DFT results

formula & space group & system & theory & calculated lowest direct bandgap [eV] & experiment \\
\hline
monoclinic WMoS$_3$Se & Cm, #8 & - & GLLB-SC & 2.040 & - \\
monoclinic ZrO$_2$ (010) & P2$_1$/c, #14 & 5.2-Å-thick slab & HSE06@PBE & 3.652 & bulk ZrO2 (monoclinic, P21/c): smallest direct gap = 5.3 eV (electron energy loss spectroscopy) \\